Calculated properties

Crystal & Symmetry & Theory & Result & lab value \\
\hline
Ti3O & P6222 & r2SCAN meta-GGA & shear modulus 95 GPa; Young's modulus 239 GPa & - \\
BNb & I4$_{1}$/amd, No. 141 & r2SCAN meta-GGA & volume 11.4 Å³/atom & BNb (Cmcm): volume 11.39 Å³/atom (diffraction) \\
MgTe$_{4}$Zn$_{3}$ & P-43m, No. 215 & r2SCAN meta-GGA & bulk modulus 46 GPa & - \\
Nb$_{4}$Se$_{8}$Tl$_{5}$ & R3m, No. 160 & r²SCAN+rVV10 & formation energy -0.78 eV/atom & - \\